Calculated properties

Formula	Symmetry	experiment	Theory	Result
cubic Rb₂PtCl₆ (rubidium hexachloroplatinate)	Fm3̄m	volume 26.81 Å³/atom (diffraction)	r2SCAN+rVV10	volume 26.3 Å³/atom
tetragonal Bi₃O₄I	P4/mmm	-	an optimally tuned hybrid (PBE-based)	tuned short-range exact-exchange admixture 36.1 %; spatial spread of the Wannier orbital on which the hybrid functional is tuned 2.80 Å²
monoclinic AgCr(SO₄)₂	C2/m	-	r2SCAN+U	largest local moment 2.43 μ_B; μ_0M_s 0.00 T; energy of the lowest non-ferromagnetic order relative to the ferromagnetic state -3 meV per magnetic atom
tetragonal CsN₅ (cesium pentazolate)	I4cm	-	DFT-HSE06	calculated band gap 7.34 eV
MnWO3F3	P1	-	r2SCAN+U	ρ 5.45 g cm⁻³
orthorhombic CsAuO	Cmcm	-	derived from G₀W₀@HSE06	ΔEg (G₀W₀ − HSE06) 0.93 eV
orthorhombic Na₂BeO₂ (sodium beryllate)	Ibam	Na2BeO2 (P21): volume 11.89 Å³/atom (diffraction)	the RPA on the volume (on PBEsol's orbitals)	equilibrium volume V0 within the random phase approximation (RPA) 10.19 Å³/atom
I-copper tungsten selenide	-	-	HSE06+D3	volume 22.3 Å³/atom
cubic MgZn₃Te₄	P4̄3m	-	DFT-r2SCAN	heat of formation -0.68 eV/atom
orthorhombic CaPbCr₂O₆	Imm2	-	DFT-r2SCAN	volume 10.9 Å³/atom
orthorhombic FeV₂O₄	-	FeV2O4 (spinel, Fd-3m): saturation moment per atom 0.151 μB	r2SCAN+U	largest local moment 3.32 μ_B; μ_0M_s 0.00 T
monoclinic RbNaLi₃Br₅	P2₁	-	DFT-PBE	ρ 2.78 g cm⁻³; decomposition energy ΔEd (compound minus competing phases) 26 meV per atom; E_coh 2.95 eV/atom
AgLuTe2	P-3m1	-	r2SCAN+rVV10	volume 27.4 Å³/atom
AgFeS2	I-42d	-	r2SCAN linear response	magnon bandwidth from linear-response theory 168 meV; paramagnetic Curie temperature θp from linear-response theory -1312 K; spin-wave velocity vsw from linear-response theory 67.5 km/s; Néel temperature in the mean-field approximation (linear response) 1338 K
Cs2SbF5	I4mm	-	DFT-r2SCAN	ρ 4.19 g cm⁻³; E_coh 3.83 eV/atom
CaFe2Se4	P4/nbm	-	r2SCAN linear response, Monte Carlo	antiferromagnetic ordering temperature T_N from linear-response exchange parameters 656 K
orthorhombic MnTi₅Sb₂O₁₆	Pmmm	-	r2SCAN+U	magnetization M 0.00 μB per atom
monoclinic Sb₆O₁₃	Cm	-	DFT-PBE	ρ 5.36 g cm⁻³; decomposition energy ΔEd (compound minus competing phases) 8 meV per atom; E_coh 4.24 eV/atom
rhombohedral LaLuAl₂O₆	R32	-	DFT-HSE06	magnetization M 0.00 μB per atom
tetragonal Ra₇SrO₈	P4/mmm	-	PBEsol, on the structure from r2SCAN+rVV10, of the electrons alone	n (PBEsol) 2.089; PBEsol-calculated refractive-index anisotropy Δn 0.003
tetragonal Tl₄OCl₂	P4/mmm	-	DFT-HSE06	calculated band gap 1.77 eV
Zr3TaMoC5	R3m	-	DFT-r2SCAN	magnetization M 0.00 μB per atom
tetragonal V₅MoSi₂	P4₂/mcm	-	DFT-PBE	calculated band gap 0.00 eV
orthorhombic TiRuGe	Ima2	-	DFT-r2SCAN	calculated band gap 0.00 eV
hexagonal RbSrBiF₆	P6̄	-	DFT-r2SCAN	ρ 5.96 g cm⁻³; E_coh 4.38 eV/atom
monoclinic Mn₂O₃ (manganese(III) oxide)	Cc	-	r2SCAN+U+rVV10	magnetization M 1.60 μB per atom
hexagonal RbScBr₃	P6₃/mmc	-	r2SCAN+rVV10	volume 30.5 Å³/atom
orthorhombic Ho₂O₂BrCl	Pmma	-	DFT-PBE	heat of formation -3.01 eV/atom
monoclinic Ca₂TaVO₆	P2₁/m	-	r2SCAN+U	calculated band gap 1.35 eV
tetragonal Mn₂MoO₅	I4₁/amd	-	DFT-r2SCAN	heat of formation -2.00 eV/atom
rhombohedral K₂CuIO₆	R3	-	r2SCAN, by a search for non-collinear orders	M_tot (noncollinear) 0.00 μB per formula unit
trigonal Na₂Co₂Al₂O₇	P3̄1m	-	DFT-r2SCAN	calculated minimum direct band gap 2.36 eV